Computed values

[PET-OMat-S (machine-learned potential)] Fe3 Pd1 in P-6m2 (remark: without LO-TO splitting): highest zone-center phonon frequency = 278 cm⁻¹
[PBE+U] Ca4 F14 Ni3 in P-62m: largest spin moment on one atom = 1.830 μB
[LAK] Mo1 W1 in Cmmm, (001)-plane biaxial strain: -3.6%, cell clamped out of plane: density of states within about 0.2 eV of the Fermi level = 0.454 states/eV per atom, energy relative to the unstrained cell = 93.55 meV/atom, mean in-plane stress, positive in tension = -27.95 GPa
[MACE-MPA-0 (machine-learned potential)] Co1 Cu1 La2 Sb4 in P-4m2, (001) in-plane biaxial strain of +1.5%: energy relative to the unstrained cell = 4.011 meV/atom, mean in-plane stress, positive in tension = 1.702 GPa
[revTPSS] potassium antimony hexafluoride (KSbF6) in P4_2/mcm, P = 2.5 GPa: calculated band gap = 5.5 eV
[DFT (PBE)] Ni1 O4 Pt1, 2D sheet: ionization potential = 7.3 eV
[DFT (PBE)] rutile hafnium dioxide in P4_2/mnm, uniaxial [110] strain of +3%, laterally clamped: mean electron effective mass = 0.73 electron masses
[PBE+D3(BJ)] 3R-tungsten(IV) sulfide: formation energy = -1.0 eV per atom [measured: WS2 (hexagonal, P63/mmc): formation enthalpy = -259.4 kJ/mol (298 K)]
[r2SCAN+rVV10] O4 Si1 Sn1 in Cmmm, (010) in-plane biaxial strain of +1%: calculated smallest direct gap = 2.330 eV
[DFT (PBE)] fluorite-type cobalt disilicide in Fm-3m: volume = 13 Å³ per atom [measured: volume = 12.87 Å³/atom (diffraction)]
[DFT (PBEsol)] Mo3 O12 W1 in Pm, uniaxial strain ε = -1.2% along [100]: calculated smallest direct gap = 1.908 eV
[DFT (PBE)] Cd1 O4 Zn3 in Cm, P = 8 GPa: hole mass (harmonic mean over directions) = 0.258 m_e
[SevenNet-0 (machine-learned potential)] Si5 V1 W3 in Imm2: shear modulus (Hill average) = 43.02 GPa, Young's modulus (Hill average) = 120.4 GPa
[BLYP] Al2 As1 P1 in R3m, +3.6% shear, axes [0001] and [1-100]: energy relative to the unstrained cell = 3.653 meV/atom, shear stress = 1.403 GPa
[PET-OMat-S (machine-learned potential)] VBC in P-6m2: elastic constant C44 = 35.80 GPa, Poisson's ratio (Hill average) = 0.347
[PET-OMat-S (machine-learned potential)] Al1 B1 N1 P1 in Pmm2 (remark: doubtful: it includes the strain energy of another functional's geometry): formation energy = 0.2 eV per atom
[DFT (PBEsol)] Pb2SSe in R-3m: formation energy = -0.5 eV per atom
[PBE+rVV10L] Pd3Ni3GeSi2 in P-6 (remark: doubtful: it includes the strain energy of another functional's geometry): formation energy = -0.6 eV per atom
[Stillinger-Weber (force field)] Cd5 Hg1 Se5 Te1 in P3m1 (remark: without LO-TO splitting): highest zone-center phonon frequency = 254 cm⁻¹
[vdW-DF-C09] SnGeO2 in Imma: energy relative to the P4/nmm order = -4.529 meV/atom
[DFT (PBEsol)] Al1 Au2 Cu1 in I-4m2: volume = 15 Å³ per atom
[PET-OMat-S (machine-learned potential)] zirconium(IV) silicate (ZrSiO4) in Imm2: volume = 24 Å³ per atom [measured: ZrSiO4 (I41/amd): volume = 10.99 Å³/atom (diffraction)]
[DFT (PBEsol)] Ge1 S1 Se1 Sn1 in R3m (remark: doubtful: it relaxed to a cell whose proportions differ from the given one's by over 8%): formation energy = -0.4 eV per atom
[PET-MAD-S 1.6 (machine-learned potential)] Cu3 In1 O7 Sr2 in Pmmm, uniaxial strain ε = -1% along [001]: energy relative to the unstrained cell = 0.664 meV/atom, uniaxial stress, positive in tension = -1.749 GPa
[DFT (PBE)] In2 N3 Y1 in P-3m1 (remark: doubtful): hole mass (harmonic mean over directions) = 0.670 m_e
[optB88-vdW] SiSn in P2/c: density of states within about 0.2 eV of the Fermi level = 0.454 states/eV per atom, mean Fermi velocity = 9.108 10⁵ m/s
[DFT (PBEsol)] Ti1 W1 in Cmmm, (001) in-plane biaxial strain of -2%: density of states within about 0.2 eV of the Fermi level = 1.393 states/eV per atom, mean Fermi velocity = 4.084 10⁵ m/s, energy relative to the unstrained cell = 12.16 meV/atom, mean in-plane stress, positive in tension = -6.727 GPa
[r2SCAN meta-GGA] Mo1 Si6 Ti1 V1 in P2: mean distance from the V site to its 10 nearest neighbours = 2.609 Å
[PET-OMat-S (machine-learned potential)] Fe4STe3 in Pmm2 (remark: doubtful: it relaxed to a cell whose proportions differ from the given one's by over 8%): volume = 22 Å³ per atom
[DFT (PBEsol)] Tl2LiBiCl6 in P4/mmm: mean electron effective mass = 0.19 electron masses
[PBE0@PBE] Br5 Cl3 Zr2 in P1: calculated smallest direct gap = 5.002 eV
[LAK] strontium hydride fluoride (SrHF) in F-43m: calculated smallest direct gap = 5.072 eV